Calculated properties

Calculations on In incorporated on the Sn sublattice (next to 3 Ge and 1 Si) in trigonal ordered Sn0.25Ge0.625Si0.125 (P3m1) (on 1 of 8 sublattice sites) with r2SCAN meta-GGA yield a computed ε(lowest unoccupied) − ε(highest occupied) of 0.000 eV.

Calculations on the (11-20) surface plane of rhombohedral perovskite AlLaO3 (film thickness 5.4 Å) with PET-OMat-S (machine-learned potential) yield a surface energy γ of 1.03 J/m².

With DFT (PBEsol), we obtain for GaB2Al3As6 (P31m) a hole effective mass (harmonic mean over directions) of 0.228 mₑ, a VRH shear modulus G of 52.01 GPa, a Hill-averaged Young's modulus of 129.6 GPa, a max. Γ phonon freq. (computed cell) of 607.3 cm-1 and a formation energy referenced to the P3m1 phases of GaAlAs2 and BAlAs2 of -27.47 meV atom⁻¹.

With DFT-LDA, we obtain for a film, in (110) orientation, of Au (approx. thickness 13 Å, Pt instead of the outermost Au) a DOS within ~0.2 eV of E_F of 0.613 states/eV per atom.

Calculations on ilmenite-type GeMgO3 (R-3) with DFT (PBE) yield a mean atomic volume of 10.1 Å3/atom. Experimentally, it has a volume of 9.67 Å³/atom (diffraction).

With DFT (PBEsol), we obtain for monoclinic AlBP2 (C2/m) a mean atomic volume of 15.6 Å3/atom.

Calculations on Th2Cu (I4/mcm) with r2SCAN meta-GGA yield a lattice parameter a of 7.316 Å and a unit-cell parameter c of 5.710 Å. In experiments on Th2Cu (I4/mcm), a = 7.28 Å (CuAl2 type (C16), X-ray powder diffraction).

Calculations on the (10-10) surface plane of hexagonal NbReSi (P-62m) (film thickness 17.8 Å) with DFT (PBEsol) (remark: doubtful: it includes the strain energy of another functional's geometry) yield a surface energy γ of 2.90 J/m².

Calculations on orthorhombic ordered ZnS0.75Te0.25 (Amm2) with DFT-LDA yield a heat of formation of -0.75 eV/atom.

Calculations on Ca substituting for Ba in KBa2AsBr2 (Amm2) (1 in 8) with HSE06+D3(BJ)-ATM yield a computed maximum gap around the Fermi energy of 1.642 eV and a computed ε(lowest unoccupied) − ε(highest occupied) of 1.642 eV.

With DFT (PBEsol), we obtain for Au incorporated on the Mg sublattice in rhombohedral CdMgO6Sn2 (R3) (on 1 of 4 sublattice sites) a lattice parameter a of 5.431 Å, a unit-cell parameter c of 14.60 Å, a mean distance between the dopant and its 6 nearest neighbours of 2.297 Å and a relative change in mean atomic volume of 2.383 %.

With DFT (PBE), we obtain for the (100) surface plane of MnP-type NiSi (film thickness 10.4 Å) a mean nearest-neighbor separation of 2.283 Å, a geometric slab thickness excluding atomic radii of 9.451 Å and a minimum interatomic distance of 2.243 Å.

Calculations on the (101) surface plane of tetragonal InTe (I4/mcm) (film thickness 5.4 Å) with DFT (PBE) yield a computed band gap E_g of 0.55 eV. Measurements on bulk InTe (tetragonal TlSe-type, I4/mcm) find a band gap of 0.4 eV (77 K, scanning tunnelling spectroscopy).

With DFT (PBEsol), we obtain for neutral interstitial Cs in orthorhombic AuCsSe (Cmcm) (simulation box of 24 atoms) a greatest distance moved by any host atom of 1.657 Å.

Calculations on monoclinic BaCaLiMgZn2 (Pm) with WC yield a DOS within ~0.4 eV of E_F of 0.667 states/eV per atom.

Calculations on a neutral Ta-on-Mo antisite in MoTaS4 (P-6m2) (24-atom cell) with rev-vdW-DF2 yield a DOS within ~0.4 eV of E_F of 0.454 states/eV per atom.